Calculated properties

When Rb4ZnPAs (R3m) is calculated with revPBE+D3(BJ), the hole mass (harmonic mean over directions) is 2.002 m_e.

When MnSnS₂ (C2/m) is calculated with LDA, the net moment is 0.00 μB/atom.

We ran HSE06@PBE on Ba₃SrNb₂O₉ (P6₃/mmc) (-1.5% biaxial strain in the (0001) plane) and found that its computed band gap is 5.41 eV.

We ran PBE+D3(BJ) on body-centered cubic Na and found that its volume is 33.4 Å³/atom. Experiment gives it a volume of 37.98 Å³/atom (78 K, diffraction).

When Au3Sb4Sn2 (P-3m1) is calculated with PBEsol, the energy of formation is -0.03 eV/atom.

When ZrTi₂N₃ (P3̄m1) (at 7.5 GPa) is calculated with PW91, the density of states within about 0.2 eV of the Fermi level is 0.347 states/eV per atom.

We ran MACE-MPA-0 (machine-learned potential) on Ta₂VC₃ (P3̄m1) (-0.8% uniaxial strain along [0001]) and found that its energy relative to the unstrained cell is 0.908 meV/atom and its uniaxial stress, positive in tension is -3.438 GPa.

When HfCSi2Te8 (P3m1) is calculated with rev-vdW-DF2, the volume is 56.4 Å³/atom.